First-principles data

tetragonal BiSi2NbO8 [I-4m2], P_{O} defect (2-fold site), site fraction 1/24 by LAK => net μ_spin per cell 1 Bohr magnetons, maximum site-projected spin moment 0.331 Bohr magnetons
trigonal Hf3ZrS4Se4 [P3m1], P_{S} defect (next to 3 Hf), site fraction 1/12 by PBE+D3(BJ) => a-axis length 7.310 Å, lattice constant c 5.888 Å, average bond length at the dopant site (3 nearest neighbors) 2.528 Å, volume change per atom -1.102 %
CaMoO4, slab model of the (001) surface, ~8 Å thick, outermost O replaced by Se by HSE06@PBE => calculated Eg 2.08 eV
tetragonal Mg2SiGeAs4 [I-4] by r2SCAN+rVV10 => hole effective mass (harmonic mean over directions) 0.247 m0, ΔE_mix vs. I-42d MgGeAs2 and I-42d MgSiAs2 -0.487 meV/atom
ZB InAs(110) surface, 8.8 Å thick film by HSE06+D3(BJ) => ionization energy 5.29 eV; vs measured: ionisation energy 5.42 eV ((110) face)
trigonal Si5C [P3m1] by DFT (PBE) => DOS within ~0.2 eV of EF 0.097 states/eV per atom
trigonal Cd3Hg2ZnTe6 [P3m1] by DFT (PBE) => GH 11.53 GPa, Young's modulus (Voigt–Reuss–Hill average) 31.07 GPa, C11 51.09 GPa, C12 28.97 GPa, C13 20.47 GPa
WVC2 [Pmm2] by DFT (r2SCAN) => DOS within ~0.4 eV of EF 0.651 states/eV per atom
monoclinic H2Mg2SiO5 [Cm], neutral V_{H} defect (site 1 of 2), simulation box of 40 atoms by DFT (PBEsol) => largest host-atom relaxation distance 0.703 Å
orthorhombic BaBr2 [Pnma], neutral Ba vacancy, 24-atom cell, Br-rich by DFT (PBEsol) => defect formation energy 0.48 eV
tetragonal Zr2MoWTe16 [I422] by SevenNet-l3i5 (machine-learned potential) => average volume per atom 31.1 Å3/atom
tetragonal WIrO4(100) surface [P-42_1m], 4.6 Å thick film by DFT-LDA => vacuum work function 5.65 eV
tetragonal Si3CGe2(100) surface [I-4m2], 9.1 Å thick film by MACE-MPA-0 (machine-learned potential) => surface energy σ 0.83 J/m2
MgZnO2 [P3m1] by DFT (PBEsol) => calculated Eg 1.54 eV; vs measured: Mg0.5Zn0.5O (alloy): band gap 4.5 eV (film)
trigonal Zn3S2Se(11-20) surface [P3m1], 3.9 Å thick film by PBE+D3(BJ) (remark: doubtful: it includes the strain energy of another functional's geometry) => surface energy σ 0.51 J/m2
FeCoMnNi [P4mm], (110) surface, 8.2 Å film by DFT (PBEsol) => DOS within ~0.2 eV of EF 0.704 states/eV per atom, spin polarization near the Fermi level -38.87 %, maximum site-projected spin moment 3.804 Bohr magnetons
tetragonal TlAlF4 [P4/mmm], O_{F} defect (1-fold site), 12.5% O substitution by DFT (r2SCAN) => net μ_spin per cell 1 Bohr magnetons, maximum site-projected spin moment 0.640 Bohr magnetons
trigonal Ga4Se3S [P3m1], Hg_{Ga} defect (site 6 of 8), site fraction 1/24 by PBE+D3(BJ) => a-axis length 3.763 Å, lattice constant c 31.24 Å, average bond length at the dopant site (4 nearest neighbors) 2.582 Å, volume change per atom 0.101 %
L10 NiCu [P4/mmm] by DFT (PBE) => a-axis length 2.508 Å, lattice constant c 3.609 Å, density ρ 8.938 g/cm3, nearest-neighbor distance averaged over all atoms 2.508 Å, shortest interatomic distance 2.508 Å
monoclinic Sn2SSe3 [P2/m], Sb_{Sn} defect (site 3 of 4), 25% Sb substitution by r2SCAN+D3(BJ) => a-axis length 6.576 Å, lattice parameter b 3.799 Å, lattice constant c 12.42 Å, average bond length at the dopant site (6 nearest neighbors) 2.697 Å, volume change per atom 1.436 %
orthorhombic Sc2In2AlN5(010) surface [Imm2], 4.5 Å thick film by SevenNet-0 (machine-learned potential) => surface energy σ 0.71 J/m2
Mo2SeS3, free-standing 2D crystal by DFT (PBEsol) => conduction-band effective mass 0.50 m0
monoclinic Al4Ga2PAs2Sb3 [Pm] by PET-OMat-S (machine-learned potential) => average volume per atom 26.2 Å3/atom
orthorhombic Ga2AlAs3(100) surface [Imm2], 4.0 Å thick film by HSE06@PBE => ionization energy 5.76 eV